Formula & Space group & Case & Functional & Remark & Result & lab value \\
\hline
zinc blende cadmium(II) sulfide & F$\bar{4}$3m, No. 216 & -1% strain applied along the [111] axis & Stillinger-Weber (force field) & without LO-TO splitting & highest phonon wavenumber at q = 0 (without LO–TO splitting) 385 cm⁻¹ & CdS (F-43m): highest zone-centre phonon 246 cm⁻¹ (film, 4.1 nm, 100 K, in situ resonant Raman) \\
SiSn & Pmma, No. 51 & (001) biaxial strain, ε = -1.6% & LDA & - & E$_{strained}$ − E$_{unstrained}$ 4.109 meV/atom; average in-plane stress (σ$_{xx}$ + σ$_{yy}$)/2 (tensile > 0) -1.717 GPa & - \\
NiPd & P4mm, No. 99 & - & MACE-MPA-0 (machine-learned potential) & - & bulk modulus B 177 GPa & - \\
double perovskite LiLa$_{2}$TaO$_{6}$ & - & - & PBE & - & calculated E$_{gap}$ 4.01 eV & - \\
Li3N & P6/mmm & -0.5% biaxial strain in the (0001) plane & AM05 & - & lowest optical-branch frequency at the BZ center (negative for an imaginary mode) -93.13 cm⁻¹ & - \\
CoPdPt & I4mm, No. 107 & with the lattice vectors of CoPdNi & PBE & - & net spin moment 0.85 Bohr magnetons per atom & - \\
Co$_{2}$NCl & P$\bar{4}$m2, No. 115 & - & r2SCAN & - & calculated E$_{gap}$ 0.00 eV & - \\
LiCuS & P6$_{3}$/mmc, No. 194 & (0001) biaxial strain, ε = +3% & r2SCAN & doubtful & average electronic part of the relative permittivity 7.325; n$_{∞}$ (orientational average) 2.707 & - \\
B$_{2}$NP & R3m, No. 160 & - & PBEsol & - & ΔE$_{f}$ -0.35 eV/atom & - \\
FePtPdNi & Pmmm, No. 47 & - & MACE-MPA-0 (machine-learned potential) & without LO-TO splitting & highest phonon wavenumber at q = 0 (without LO–TO splitting) 214 cm⁻¹ & - \\
TaVCN & P3m1, No. 156 & - & PBEsol & - & cell length a 2.887 Å; c lattice constant 5.488 Å; density ρ 10.81 g cm⁻³; ⟨d$_{NN}$⟩ 2.130 Å; d$_{min}$(N–first shell) 2.125 Å; d$_{max}$ from N to its first coordination shell 2.204 Å & - \\
ZrTiO$_{4}$ (zirconium titanate) & Cm, No. 8 & (010) biaxial strain, ε = +2.4% & PBEsol & - & calculated minimum direct band gap 3.046 eV & unstrained ZrTiO4 (alloy, Pbcn): band gap 3.65 eV (diffuse reflectance at room temperature) \\
WO$_{2}$Br & P4/mmm, No. 123 & - & r2SCAN & - & N(E) within ~0.2 eV of E$_{F}$ 0.441 states/eV per atom; avg. Fermi velocity v$_{F}$ 5.799 10⁵ m/s & - \\
TaMoSe4 & P-6m2 & - & LDA & doubtful: it includes the strain energy of another functional's geometry & ΔE$_{f}$ -0.77 eV/atom & - \\
In$_{2}$Ga$_{2}$SSe$_{3}$ & P3m1, No. 156 & - & PBEsol+D3 & without LO-TO splitting & highest phonon wavenumber at q = 0 (without LO–TO splitting) 302 cm⁻¹ & - \\
WCr$_{2}$B$_{3}$ & Amm2, No. 38 & (001) biaxial strain, ε = -1% & PBEsol & - & N(E) within ~0.4 eV of E$_{F}$ 0.612 states/eV per atom; E$_{strained}$ − E$_{unstrained}$ 3.651 meV/atom; average in-plane stress (σ$_{xx}$ + σ$_{yy}$)/2 (tensile > 0) -6.501 GPa & - \\